Simulation summary

## InScSe2 (No. 166), (11-20)-oriented surface, slab thickness = 5.8 Å
r²SCAN results
computed smallest direct gap: 0.822 eV

## gamma-tellurium(IV) oxide (No. 19), (100)-oriented surface, slab thickness = 4.3 Å
HSE results
computed smallest direct gap: 4.843 eV
experiment: bulk TeO2 (alpha-TeO2 (paratellurite), P41212): smallest direct gap = 3.79 eV (powder, diffuse reflectance spectroscopy)

## baria, (10-10) film, approximately 8 Å thick
HSE results
computed smallest direct gap: 2.730 eV

## SnPb4S5 (No. 87), (100)-oriented surface, slab thickness = 9.3 Å
HISS+SOC results
remark: doubtful: the cells may differ in a second way, such as a distortion that only some of them made, so their differences needn't come from the stated change
computed smallest direct gap: 1.512 eV

## Li4SeO5 (No. 15), (001)-oriented surface, slab thickness = 15.5 Å
HSE12s results
computed smallest direct gap: 5.464 eV

## Ta2Mg2O7 (No. 2), (010)-oriented surface, slab thickness = 5.1 Å
HSE results
computed smallest direct gap: 5.693 eV

## SnSr2S3 (No. 15)
HSEsol results
computed smallest direct gap: 2.607 eV

## calcium nitride chloride (No. 194), (11-20)-oriented surface, slab thickness = 3.6 Å
HISS results
computed smallest direct gap: 2.209 eV